Simulation summary

MACE-MPA-0 (machine-learned potential) predicts that TaK2SbO6 [#225] has an atomic volume of 13 Å³/atom.
DFT (LDA) gives AuNiMn2 [#123] an atomic volume of 13 Å³/atom.
DFT-PBE gives In2Cu [#160] an atomic volume of 22 Å³/atom.
DFT-PBEsol gives ZnHg2Cd2S5 [#44] an atomic volume of 24 Å³/atom.
DFT-PBEsol gives B2 ZnAu (at a pressure of 15 GPa) an atomic volume of 14 Å³/atom. In the lab, ZnAu (Pm-3m) at ambient pressure shows a volume of 15.58 Å³/atom (diffraction).
DFT-r2SCAN predicts that Pb2SeTe [#166] (+1% biaxial strain parallel to (0001)) has an atomic volume of 32 Å³/atom.
GFN1-xTB (tight binding) predicts that Ti2Se [#164] (remark: doubtful: it relaxed to a cell whose proportions differ from the given one's by over 8%) has an atomic volume of 20 Å³/atom. Experimentally, Ti2Se (Pnnm) has a volume of 16.46 Å³/atom (diffraction).
DFT (LDA) predicts that TaBiBa2O6 [#123] (at a pressure of 4 GPa) has an atomic volume of 15 Å³/atom.
DFT-r2SCAN predicts that PbSnGe2 [#31] (-2% biaxial strain parallel to (001)) has an atomic volume of 30 Å³/atom.
DFT-PBEsol predicts that AlCu2Pt [#166] has an atomic volume of 13 Å³/atom.
PET-OMAD-S (machine-learned potential) gives GeSc2Se2Te2 [#119] an atomic volume of 26 Å³/atom.
DFT-PBEsol predicts that AlScN2 [#166] has an atomic volume of 10 Å³/atom.
PET-OMAD-S+D3(BJ) (machine-learned potential) gives Hg2Cd2Cl3I5 [#25] (+3% biaxial strain parallel to (001)) (remark: doubtful: it relaxed to a cell whose proportions differ from the given one's by over 8%) an atomic volume of 32 Å³/atom.
DFT-PBEsol predicts that MgTe [P63mc] has an atomic volume of 33 Å³/atom.
DFT-PBEsol predicts that monoclinic ZrO2 [P21/c] (+2% biaxial strain in the (001) plane) has an atomic volume of 12 Å³/atom. In the lab, unstrained ZrO2 (P21/c) shows a volume of 11.72 Å³/atom (diffraction).
MACE-MPA-0 (machine-learned potential) predicts that MoPt5 [Cm] has an atomic volume of 16 Å³/atom.
SevenNet-l3i5 (machine-learned potential) gives SrCaZr2O6 [I-42m] (+2% uniaxial strain along [001]) an atomic volume of 14 Å³/atom.
PET-OMAD-S (machine-learned potential) predicts that AlGa3NAs3 [#8] has an atomic volume of 19 Å³/atom.
SevenNet-0 (machine-learned potential) gives AlMn3 [#225] (remark: not the ground state) an atomic volume of 12 Å³/atom.
PET-MAD-S 1.6 (machine-learned potential) gives zinc-blende indium(III) antimonide an atomic volume of 35 Å³/atom. In experiments on InSb (F-43m), the volume is 33.98 Å³/atom (diffraction).
SevenNet-0 (machine-learned potential) gives TiNbPb2O6 [#123] an atomic volume of 13 Å³/atom.
DFT-r2SCAN predicts that Ge3SnO8 [#12] has an atomic volume of 10 Å³/atom.
DFT-PBEsol gives HfGe2Si3N8 [#8] (+0.8% axial strain in the [001] direction) an atomic volume of 10 Å³/atom.
rev-vdW-DF2 predicts that MgGeO3 [R3m] has an atomic volume of 13 Å³/atom. In the lab, MgGeO3 (C2/c) shows a volume of 10.88 Å³/atom (293 K, diffraction).